At the DFT-LDA level, WNi7 (P-6m2) (+3% uniaxial strain along [1-100]) shows a calculated band gap of 0.0 eV.
At the r²SCAN level, tetragonal Ge7Si (P-4m2) (remark: without LO-TO splitting) shows a top optical phonon of 400 cm⁻¹.
According to r²SCAN, orthorhombic Au4MgTi (Cmmm) has an energy of formation of -0.5 eV per atom.
According to r²SCAN, tetragonal CoIrNb2Pd8 (P-4m2) (remark: doubtful) has an energy of formation of 0.1 eV per atom.
According to HSE, chalcopyrite copper gallium disulfide (ε_[100] = -0.75%, uniaxial) has a mean electron mass of 0.20 electron masses. When unstrained CuGaS2 (I-42d) is measured, the electron mass is 0.13 m_e (phase-shift-difference).
According to GGA-PBEsol, orthorhombic Cl4Cu2Mg (Aem2) has a longest distance from Mg to its first shell of neighbours of 2.374 Å.
According to r²SCAN, tetragonal IrZr2 (I4/mcm) has a lattice constant a of 6.504 Å, a lattice constant c of 5.786 Å, a density of 10.17 g/cm³ and a mean distance to the nearest neighbour of 2.805 Å. When it is measured, a = 6.51 Å (polycrystal, powder X-ray diffraction).
According to r²SCAN, rhombohedral AsLaO3 (R3m) has a shear modulus (Hill average) of 11.83 GPa, a Young's modulus (Hill average) of 32.86 GPa, an elastic constant C11 of 127.3 GPa, an elastic constant C12 of 97.39 GPa and an elastic constant C13 of 41.96 GPa.
At the GGA-PBEsol level, tetragonal FeGePb (P4/mbm) shows a density of states within about 0.4 eV of the Fermi level of 0.709 states/eV per atom, a spin polarisation near the Fermi level of -28.54 %, a largest spin moment on one atom of 1.739 μB and an energy relative to the Ima2 order of -9.694 meV/atom.
According to HSE, tetragonal GaIn3N4 (I-42m) has a calculated band gap of 1.0 eV.
According to GGA-PBEsol, trigonal AgAu2Cu2In (P3m1) has a calculated band gap of 0.0 eV.
At the HSE level, monoclinic AsBaFeLaO6 (Cm) shows a calculated band gap of 2.1 eV.